Calculated properties

[PET-OMat-S (machine-learned potential)] Co6Ge3Si3Ti (#187) (remark: without LO-TO splitting): top zone-centre optical mode = 464 cm⁻¹
[MACE-MPA-0 (machine-learned potential)] FeGe2SeTe2 (#156) (remark: not the ground state; without LO-TO splitting): top zone-centre optical mode = 163 cm⁻¹
[PET-OMat-S (machine-learned potential)] AgCl2K (#164) (remark: without LO-TO splitting): top zone-centre optical mode = 168 cm⁻¹
[MACE-MPA-0 (machine-learned potential)] Co3NiRu4 (#123) (remark: without LO-TO splitting): top zone-centre optical mode = 213 cm⁻¹
[DFT-r2SCAN] AlBN2 (#160) (remark: without LO-TO splitting): top zone-centre optical mode = 1025 cm⁻¹
[DFT-PBEsol] Be4O7Te (#216), at 12 GPa (remark: without LO-TO splitting): top zone-centre optical mode = 1013 cm⁻¹
[DFT (LDA)] SiGeC2 (P-6m2), -2.25% biaxial strain in the (10-10) plane (remark: without LO-TO splitting): top zone-centre optical mode = 992 cm⁻¹
[DFT-PBE] CuO (#131), +1.5% shear strain between [110] and [001] (remark: without LO-TO splitting): top zone-centre optical mode = 516 cm⁻¹; vs observed: unstrained CuO (monoclinic tenorite, C2/c): highest zone-centre phonon 633.5 cm⁻¹ (powder, in situ Raman)
[PBE+D3(BJ)] AgBr4Sc (#10) (remark: without LO-TO splitting): top zone-centre optical mode = 261 cm⁻¹
[DFT-PBE] HAlO2 (Pmn21), at 2.5 GPa (remark: without LO-TO splitting): top zone-centre optical mode = 2397 cm⁻¹; vs observed: HAlO2 (boehmite, orthorhombic, Cmc21) at ambient pressure: highest zone-centre phonon 3290 cm⁻¹ (powder, 300 K, FTIR)
[DFT-PBEsol] InGaAl2Sb4 (P3m1), -2% biaxial strain in the (0001) plane (remark: without LO-TO splitting): top zone-centre optical mode = 323 cm⁻¹
[PET-OMat-S (machine-learned potential)] Hf2N5Nb3 (#187) (remark: without LO-TO splitting): top zone-centre optical mode = 628 cm⁻¹
[PET-MAD-S 1.6 (machine-learned potential)] GeSbSn2 (#8) (remark: without LO-TO splitting): top zone-centre optical mode = 152 cm⁻¹
[DFT-r2SCAN] LaSi (#63) (remark: without LO-TO splitting): top zone-centre optical mode = 305 cm⁻¹
[DFT-PBE] K2NbO6Ta (#123) (remark: without LO-TO splitting): top zone-centre optical mode = 786 cm⁻¹
[DFT-PBEsol] zinc-blende GaSb (F-43m) (remark: without LO-TO splitting): top zone-centre optical mode = 220 cm⁻¹; vs observed: highest zone-centre phonon 226 cm⁻¹ (by Raman scattering, on a bulk sample)
[SevenNet-l3i5 (machine-learned potential)] LiNb4O5F (P4/mmm) (remark: without LO-TO splitting): top zone-centre optical mode = 601 cm⁻¹
[rev-vdW-DF2] altaite (PbTe) (remark: without LO-TO splitting): top zone-centre optical mode = 32 cm⁻¹; vs observed: highest zone-centre phonon 31.7 cm⁻¹ (a transverse optical mode, at 300 K)
[PET-OMAD-S (machine-learned potential)] Ba2LaO6Ta (#148), +4.5% biaxial strain in the (0001) plane (remark: without LO-TO splitting): top zone-centre optical mode = 694 cm⁻¹
[DFT-PBEsol] HfO4Si (#65), on the lattice of TiSiO4 (remark: without LO-TO splitting): top zone-centre optical mode = 982 cm⁻¹; vs observed: unstrained HfO4Si (I41/amd): highest zone-centre phonon 1018 cm⁻¹ (Raman spectroscopy)
[DFT-PBEsol] Ga3AlAs4 (Pmm2) (remark: without LO-TO splitting): top zone-centre optical mode = 363 cm⁻¹
[DFT-PBEsol] hexagonal La2O3, -1.5% uniaxial strain along [1-100] (remark: without LO-TO splitting): top zone-centre optical mode = 440 cm⁻¹; vs observed: unstrained La2O3 (P-3m1): highest zone-centre phonon 408 cm⁻¹ (single crystal, Raman spectroscopy)
[DFT-PBEsol] cubic PbZrO3 (Pm-3m), at 2 GPa (remark: without LO-TO splitting): top zone-centre optical mode = 573 cm⁻¹
[PET-OMAD-S+D3(BJ) (machine-learned potential)] Al3PAsSb (P3m1), +2% uniaxial strain along [11-20], other dimensions held (remark: without LO-TO splitting): top zone-centre optical mode = 423 cm⁻¹